DFT results

PET-OMat-S (machine-learned potential) run on Hg1 Mg2 S4 Zn1 (space group P3m1, no. 156) finished: lowest zone-center optical phonon frequency (negative if imaginary) = 31.92 cm⁻¹, average lattice thermal conductivity at 300 K = 3.583 W/(m K), lattice thermal conductivity perpendicular to the c axis at 300 K = 4.550 W/(m K), lattice thermal conductivity κL along c at 300 K = 1.649 W/(m K), average lattice thermal conductivity of the isotopically pure crystal at 300 K = 3.663 W/(m K)
BEEF-vdW run on Cu2AlGaI8 (space group C2) finished: CBM effective mass = 0.80 m₀
rVV10 run on vanadia (V2O5) (space group P-1, no. 2), ε_[100] = +2%, uniaxial finished: cell volume per atom = 13.4 A^3/atom; vs observed: unstrained V2O5 (Pmmn): volume = 12.80 Å³/atom (292 K, diffraction)
r2SCAN meta-GGA run on Fe2 Si1 Sn3 (space group I4mm, no. 107) finished: net magnetic moment μ = 0.68 μB per atom
PET-OMAD-S (machine-learned potential) run on Ru2 Ta1 V3 (space group P4/mmm, no. 123) (remark: without LO-TO splitting) finished: highest phonon wavenumber at q = 0 (without LO–TO splitting) = 296 cm⁻¹
N12 run on As3 Mg2 P1 (space group Cmc2_1, no. 36) finished: lowest zone-center optical phonon frequency (negative if imaginary) = 41.05 cm⁻¹
r2SCAN+D3(BJ) run on TaBrCl (space group P3m1) (remark: doubtful: the cells may be in different spin or electronic states, so their differences needn't come from the stated change) finished: lowest zone-center optical phonon frequency (negative if imaginary) = 138.8 cm⁻¹
PET-OMat-S (machine-learned potential) run on Ba1 Cd1 Ru2 (space group R-3m, no. 166) finished: lowest zone-center optical phonon frequency (negative if imaginary) = 39.30 cm⁻¹
BEEF-vdW run on As1 In1 S1 (space group P2_1/m, no. 11) finished: cell volume per atom = 24.5 A^3/atom
r2SCAN meta-GGA run on Ag2 La1 Mg1 (space group R-3m, no. 166) finished: formation enthalpy = -0.27 eV atom⁻¹
mBJ run on S2 Se3 Sr6 Te1 (space group C2/m, no. 12) finished: computed lowest direct bandgap = 3.021 eV
r2SCAN meta-GGA run on A-type yttrium(III) oxide (space group P-3m1, no. 164) finished: static dielectric constant ε0 = 18.8; vs observed: Y2O3 (Ia-3): static permittivity = 15 (approximate value)
r2SCAN meta-GGA run on CuAu-type copper indium selenide (remark: without LO-TO splitting) finished: highest phonon wavenumber at q = 0 (without LO–TO splitting) = 208 cm⁻¹; vs observed: CuInSe2 (I-42d): highest zone-centre phonon = 212 cm⁻¹ (unpolarised far-infrared reflectivity)
DFT (PBEsol) run on B2 N1 P1 (space group P-4m2, no. 115), pressure: 2 GPa finished: cell volume per atom = 8.5 A^3/atom
r2SCAN meta-GGA run on Ga1 Nb1 O6 Sr2 (space group I4/m, no. 87) finished: formation enthalpy = -2.98 eV atom⁻¹
MS2 run on Mg3 Se2 Te1 (space group Imm2, no. 44) (remark: doubtful: it includes the strain energy of another functional's geometry) finished: formation enthalpy = -1.21 eV atom⁻¹
DSH+SOC run on Au1 Ge1 Na1 Se2 (space group P2/c, no. 13) finished: computed bandgap energy = 1.53 eV
DFT-LDA run on stannite-type CZGSe (remark: doubtful: it includes the strain energy of another functional's geometry) finished: formation enthalpy = -0.33 eV atom⁻¹
MACE-MPA-0 (machine-learned potential) run on C1 Ge1 Ta1 Zr1 (space group P-6m2, no. 187) finished: cell volume per atom = 15.2 A^3/atom
HISS run on Au1 Cu2 Mg1 (space group P4/mmm, no. 123) finished: incompressibility = 102 GPa
r2SCAN meta-GGA run on Ca2Ta2O7 (space group Fd-3m) finished: unit-cell edge length a = 10.43 angstrom, density ρ = 6.483 g/cc, mean nearest-neighbour distance = 2.051 angstrom, min. Ca–1NN distance = 2.259 angstrom, longest Ca–neighbour distance in the first coordination sphere = 2.259 angstrom; vs observed: a = 10.42 Å (pyrochlore)
DFT (PBEsol) run on Ge1 Mg8 Sn3 (space group Pm-3m, no. 221) finished: isotropic aggregate VS = 2.872 km s⁻¹, Debye temperature ΘD from the average sound velocity = 326.5 K
DFT (PBEsol) run on TaRuAs (space group F-43m) finished: hole eff. mass (directional harmonic avg.) = 0.624 m₀, GH = 70.70 GPa, Young's modulus (Voigt–Reuss–Hill average) = 190.7 GPa, elastic stiffness constant C11 = 283.9 GPa, elastic stiffness constant C12 = 173.2 GPa
MACE-MPA-0 (machine-learned potential) run on Be1 Cd1 S4 Zn2 (space group R3m, no. 160) finished: incompressibility = 67 GPa